{"compound": "WNiAl2", "space_group": "Fm-3m", "method": "MACE-MPA-0 (machine-learned potential)", "ΔHf [eV atom⁻¹]": -0.03}
{"compound": "CdZnO2", "space_group": "P-4m2", "method": "LDA", "ΔHf [eV atom⁻¹]": -1.42}
{"compound": "LuPb2AsSe6", "space_group": "P4/mmm", "method": "r2SCAN", "ΔHf [eV atom⁻¹]": -0.40}
{"compound": "NbGe", "space_group": "Fm-3m", "method": "r2SCAN", "ΔHf [eV atom⁻¹]": -0.14}
{"compound": "Na6CdBr8", "space_group": "Fm-3m", "method": "LDA", "remark": "doubtful: it includes the strain energy of another functional's geometry", "ΔHf [eV atom⁻¹]": -1.67}
{"compound": "RuSi", "space_group": "P63/mmc", "experiment": "RuSi (phase not stated): formation enthalpy -15.9 kcal/mol (298 K)", "method": "PBE", "ΔHf [eV atom⁻¹]": -0.01}
{"compound": "YMg2", "space_group": "P6/mmm", "experiment": "YMg2 (P63/mmc): formation enthalpy -42.61 kJ/mol (calorimetry)", "method": "PBEsol", "ΔHf [eV atom⁻¹]": -0.08}
{"compound": "Zr2RuN3", "space_group": "P-3m1", "method": "PBE", "ΔHf [eV atom⁻¹]": -1.04}